First-principles data

Ba2SrTi3O9 (P3m1) | DFT-PBEsol (remark: without LO-TO splitting) | maximum zone-center phonon frequency (no LO-TO splitting) 778 1/cm
S₃Se₃Sn₂Zr (#156) | DD-r2SCANH | computed band gap 1.45 eV
AlGaIn₂S₂Se₄ (#1) | DFT-r2SCAN | average bond length from Al to its 4 closest atoms 2.372 Å
CHf₂Te (#166) | PET-MAD-S 1.6 (machine-learned potential) | bulk modulus K 138 GPa
BaO₆RaSnZr (#216) | DFT (LDA) | average volume per atom 14.1 A^3/atom
ScCo4Zn (F-43m) | PET-OMat-S (machine-learned potential) | lowest zone-centre optic mode frequency (negative when imaginary) 123.9 1/cm
DyGeMn₂Si (#107) | PBEsol+DMFT | largest screened d-shell local moment in the paramagnetic phase 1.963 Bohr magnetons | instantaneous d-shell moment (maximum over sites) 2.631 Bohr magnetons
AsF₆NS₂ (#12), at 1.5 GPa | HISS | computed lowest direct bandgap 3.478 eV
Ga6Si5 (R-3c) | DFT-HSE06 | computed lowest direct bandgap 0.826 eV | directional harmonic mean hole mass ⟨1/mh*⟩⁻¹ 0.202 m_0 | GH 58.23 GPa | Hill Young's modulus EH 140.4 GPa | C11 152.7 GPa | C12 39.12 GPa
ordered Cd₀.₈Zn₀.₂S (#119) | DFT-HSE06 | computed band gap 2.27 eV
pyrite N₂Pt, -1.5% uniaxial strain along [001] | DFT-r2SCAN | computed band gap 1.69 eV
BaMgMoO₆Sr (#216) | DFT-PBEsol | lowest zone-centre optic mode frequency (negative when imaginary) -66.77 1/cm | average high-frequency dielectric constant 4.929 | direction-averaged n(0) 2.220 | extraordinary minus ordinary refractive index 0.000
H₂IRbS (#51) | PBEsol+SOC | effective mass of electrons 0.39 m_0
Mn2CoGe (F-43m) | PET-OMat-S (machine-learned potential) (remark: without LO-TO splitting) | maximum zone-center phonon frequency (no LO-TO splitting) 257 1/cm
F₆GeSr (#148) | HSEsol+SOC | lowest zone-centre optic mode frequency (negative when imaginary) 48.13 1/cm
Au₃Pd₅Pt₄ (#8) | DFT-r2SCAN | average DOS within approximately ±0.4 eV of the Fermi level 1.175 states/eV per atom | max. Γ phonon freq. (computed cell) 204.2 1/cm
NaMg3ZnPAs2 (Pmm2) | DFT (LDA) | formation enthalpy -0.47 eV/atom
AgCTaTi (#160) | PET-MAD-S 1.6 (machine-learned potential) | bulk modulus K 153 GPa
AuCs₅O₂Se (#123) | SevenNet-l3i5 (machine-learned potential) | average volume per atom 39.2 A^3/atom
BiBr₆Rh (#5) | PET-MAD-S 1.6+D3(BJ) (machine-learned potential) | lowest zone-centre optic mode frequency (negative when imaginary) 15.88 1/cm
AgAlSe₂ (#115) | DFT-HSE06 | average volume per atom 24.7 A^3/atom [expt.: AgAlSe2 (I-42d): volume = 23.83 Å³/atom (diffraction)]
ScZrN2 (P4/mmm) | HISS | lowest zone-centre optic mode frequency (negative when imaginary) 258.6 1/cm
RbS₂Y (#160) | DFT-PBEsol | computed lowest direct bandgap 2.921 eV
Be₃MgSeTe₃ (#160) | GFN1-xTB (tight binding) (remark: without LO-TO splitting) | maximum zone-center phonon frequency (no LO-TO splitting) 644 1/cm
Cd₂SeTe₃Zn₂ (#25) | DFT-PBEsol (remark: doubtful) | directional harmonic mean hole mass ⟨1/mh*⟩⁻¹ 0.154 m_0
ordered SrBr₀.₇₅Cl₁.₂₅ (#6), +5.4% shear strain between [100] and [010] | DFT-r2SCAN | lowest zone-centre optic mode frequency (negative when imaginary) 30.51 1/cm | average high-frequency dielectric constant 2.761 | direction-averaged n(0) 1.662
Nb₂Ni₃ (#71) | MACE-MPA-0 (machine-learned potential) | formation enthalpy -0.18 eV/atom
CrNi₃ (#221), on the lattice of CrIr3 | HSEsol (remark: doubtful: the cells may be in different spin or electronic states, so their differences needn't come from the stated change) | net magnetic moment μ 1.64 μB/atom
Be₂MgSe₃ (#9) | DFT-r2SCAN (remark: without LO-TO splitting) | maximum zone-center phonon frequency (no LO-TO splitting) 508 1/cm
SrCaSe4 (C2) | DFT-HSE06 | volumetric mass density 4.426 g/cm^3 | average distance from each atom to its closest neighbor 2.633 Å | average bond length from Sr to its 8 closest atoms 3.190 Å | average bond length from Ca to its 8 closest atoms 3.084 Å
AsGaNa (#12), -3% biaxial strain in the (001) plane, other dimensions held | DFT-HSE06 | average distance from each atom to its closest neighbor 2.603 Å | shortest As–X distance (X in the first shell) 2.488 Å | d_max from As to its first coordination shell 2.980 Å
AlCuNi₂ (#47) | DFT-r2SCAN | volumetric mass density 7.657 g/cm^3 | average distance from each atom to its closest neighbor 2.460 Å | lattice constant a 2.710 Å | cell length b 3.140 Å | cell parameter along the c axis 5.298 Å | mean bond length between the Ni site and its 12 nearest neighbours 2.534 Å